Computed values

We ran PBEsol on KSrCO3F (No. 187) (+1.5% [0001] uniaxial strain) and found that its elastic strain energy is 0.873 meV atom⁻¹ and its uniaxial stress σ (positive in tension) is 1.406 GPa. We ran r2SCAN on PdAl (No. 221) (fixed NiAl cell) and found that its average distance from each atom to its closest neighbor is 2.478 Å and its ⟨d⟩ from the Pd site to its 8 NNs is 2.478 Å. When SnSrHf2O6 (No. 123) is calculated with LDA (remark: doubtful: it includes the strain energy of another functional's geometry), the formation energy is -3.35 eV atom⁻¹. When a nanosheet of InS (biaxial strain ε∥ = +0.75%) is calculated with PBE0@PBE, the ionization potential (IP) is 7.23 eV. We ran MACE-MPA-0 (machine-learned potential) on PbSrHfSnO6 (No. 47) (external pressure of 6 GPa) (remark: without LO-TO splitting) and found that its ω_max(Γ) is 815 cm^-1. We ran PBE+D3(BJ) on LaLuAl2O6 (No. 121) and found that its directionally averaged hole effective mass (harmonic mean) is 1.083 m0. We ran PBE on HfVMn (Imma) (-1% uniaxial strain along [001]) and found that its volume per atom is 15.2 Å3/atom. When Co3Pt2Ni3 (P-4m2) (-0.8% biaxial strain in the (001) plane) is calculated with LDA, the volume per atom is 11.3 Å3/atom. When Sr2SnZrO6 (No. 225) is calculated with HSE06@PBE, the calculated VBM–CBM gap is 5.94 eV. We ran CHGNet 0.3.0 (machine-learned potential) on B4 ZnO and found that its B0 is 122 GPa. Measurements on ZnO (P63mc) find a bulk modulus of 143 GPa. We ran PBE on Li2MgPb (No. 225) and found that its electronic DOS in a window of about ±0.2 eV centered on the Fermi energy is 0.248 states/eV per atom and its mean carrier speed at the Fermi energy is 8.716 10⁵ m/s. We ran revPBE on a nanosheet of Sn2GeCdO4 (fixed Sn2GeZnO4 cell) and found that its calculated VBM–CBM gap is 1.31 eV. When LaBi2O4Br (No. 123) is calculated with PW91, the calculated Eg (direct) is 1.718 eV. We ran LDA on PtNi3Ge2Si2 (No. 6) (-1% [010] uniaxial strain) and found that its electronic DOS in a window of about ±0.4 eV centered on the Fermi energy is 0.303 states/eV per atom. When AgGaSeTe (No. 99) is calculated with r2SCAN, the electronic DOS in a window of about ±0.2 eV centered on the Fermi energy is 0.377 states/eV per atom and the mean carrier speed at the Fermi energy is 6.899 10⁵ m/s. We ran SevenNet-l3i5+D3(BJ) (machine-learned potential) on Mg3ZnO4 (No. 164) (P-3m1-type order, 25% pairs of dissimilar atoms) and found that its volume per atom is 11.2 Å3/atom. When MgCd2ZnSe4 (No. 6) is calculated with PBE, the directionally averaged hole effective mass (harmonic mean) is 0.292 m0. We ran PBE on WMo2N3 (P-3m1) and found that its volume per atom is 10.2 Å3/atom. When Ag4FCl3 (No. 123) is calculated with PBEsol, the directionally averaged hole effective mass (harmonic mean) is 0.643 m0, the stiffness matrix element C11 is 65.65 GPa, the stiffness matrix element C12 is 58.84 GPa, the stiffness matrix element C13 is 45.22 GPa and the stiffness matrix element C33 is 85.49 GPa. We ran r2SCAN+D3(BJ) on CdSSe4 (No. 31) (-1.6% [100] uniaxial strain) (remark: doubtful) and found that its electron effective mass m* is 1.04 m0. We ran PBE on Cd4Zn2Se3Te3 (No. 8) (-1.2% [010] uniaxial strain) and found that its longest center-to-vertex distance in the Zn coordination polyhedron is 2.682 Å and its average Poisson strain is 0.373 %. When CdZnMn4O8 (No. 22) ((001) biaxial strain, ε = +3%) is calculated with MACE-MPA-0 (machine-learned potential) (remark: doubtful), the elastic strain energy is 11.31 meV atom⁻¹ and the ⟨σ∥⟩ (tension positive) is 4.845 GPa. We ran HSE06+D3(BJ) on Cd4Hg2SSe5 (No. 156) ((11-20) biaxial strain, ε = -0.8%) and found that its calculated Eg (direct) is 0.715 eV. When Hf3Ta2WN6 (No. 174) (+2.4% [1-100] uniaxial strain) is calculated with PBE, the unit-cell edge length c is 5.905 Å, the theoretical density is 13.38 g/cm^3, the average distance from each atom to its closest neighbor is 2.143 Å, the smallest first-neighbour distance of tantalum is 2.177 Å, the longest center-to-vertex distance in the Ta coordination polyhedron is 2.209 Å and the average Poisson strain is -0.590 %. When NiAs-type TiSb (No. 194) (+3% [0001] uniaxial strain, lateral dimensions fixed) is calculated with LDA, the electronic DOS in a window of about ±0.2 eV centered on the Fermi energy is 0.976 states/eV per atom, the mean carrier speed at the Fermi energy is 2.472 10⁵ m/s, the elastic strain energy is 9.415 meV atom⁻¹ and the uniaxial stress σ (positive in tension) is 4.272 GPa. We ran HSE06 on SrCaSn2O6 (Fm-3m) (at 5 GPa) and found that its calculated Eg (direct) is 3.818 eV. We ran HSEsol on a nanosheet of MoWS4 and found that its calculated VBM–CBM gap is 2.28 eV. We ran rev-vdW-DF2 on WMo2ReS8 (No. 25) (-2.4% [010] uniaxial strain) and found that its electronic DOS in a window of about ±0.4 eV centered on the Fermi energy is 0.244 states/eV per atom, its elastic strain energy is 2.201 meV atom⁻¹ and its uniaxial stress σ (positive in tension) is -1.500 GPa. When LuIn2GaO6 (No. 146) is calculated with MACE-MPA-0 (machine-learned potential), the B0 is 161 GPa. When MgZn2O3 (No. 119) ((001) biaxial strain, ε = +1.2%) is calculated with rigid-ion Morse (force field), the volume per atom is 11.8 Å3/atom. When clinocervantite (SbO2) is calculated with PBEsol, the directionally averaged hole effective mass (harmonic mean) is 1.265 m0. We ran PBEsol on 2H-SiC (P63mc) (-1% biaxial strain in the (0001) plane) and found that its static k value is 10.5. Experimentally, unstrained SiC (6H, P63mc) has a static permittivity of 9.7 (298 K).